DFT results

Task: estimate the r²SCAN result for Ni6SiGe [P4/mmm, #123] (+2% [100] uniaxial strain, lateral dimensions fixed).
Answer: mean nearest-neighbor separation 2.456 Å, minimum first-shell coordination distance d_min of Si 2.439 Å and maximum distance from Si to its first-shell neighbors 2.500 Å

Q: What does PBEsol+SOC give for UIr2Ge2 [I4/mmm] (+3% biaxial strain in the (001) plane) (remark: not the ground state; doubtful)?
A: The magnetic moment is 0.3 μB/atom.

Q: What does r2SCAN+rVV10 give for C14H24N2NiO15P4 [C2/c, #15]?
A: The lowest optical phonon frequency at Γ (imaginary shown as negative) is 46.98 cm-1.

Task: estimate the HSE06 result for Au4Ga3Sb3 [P3m1, #156].
Answer: volume per atom 22 A^3/atom

Task: estimate the PBEsol result for Ta2Co2Al [P4/mbm, #127].
Answer: N(E) within ~0.2 eV of EF 0.615 states/eV per atom

Q: What does r²SCAN give for Sr2PtAuGa12 [I4/mmm]?
A: The bulk elastic modulus is 73 GPa.

Task: estimate the MACE-MPA-0 (machine-learned potential) result for RuNi6Cu [P4/mmm, #123].
Answer: bulk elastic modulus 196 GPa

Q: What does EAM (force field) give for Co2PtNi [P4/mmm, #123]?
A: The lowest optical phonon frequency at Γ (imaginary shown as negative) is 150.5 cm-1.

Q: What does MS1 give for Sc5GaN6 [C2/m]?
A: The calculated energy gap is 0.9 eV.

Q: What does PBEsol give for Cd3PbSe2Te2 [Fmm2]?
A: The CBM effective mass is 0.27 m_e.

Task: estimate the PBEsol result for KNi2Se2 [I4/mmm, #139].
Answer: ΔEf -0.5 eV per atom

Task: estimate the r²SCAN result for Co4AgRu5 [P4/mmm, #123] (-1% uniaxial deformation along [100]) (remark: doubtful).
Answer: volume per atom 13 A^3/atom

Task: estimate the r²SCAN result for CaTe [Pm-3m, #221] (P = 1 GPa).
Answer: volume per atom 30 A^3/atom
Experimentally, CaTe (Fm-3m) at ambient pressure has a volume of 31.93 Å³/atom (diffraction).

Q: What does r2SCAN+SOC give for NpAsTe [P4/nmm, #129]?
A: The N(E) within ~0.2 eV of EF is 0.931 states/eV per atom, the largest single-site spin moment (m_max) is 3.441 μB and the largest single-atom μ_orb (magnitude) is 2.011 μB.

Q: What does HSE06 give for Ti4CdSiC2 [P-6m2, #187] (remark: doubtful: it includes the strain energy of another functional's geometry)?
A: The ΔEf is -0.8 eV per atom.

Q: What does SevenNet-0 (machine-learned potential) give for TlHF2 [P63/mmc, #194]?
A: The volume per atom is 20 A^3/atom.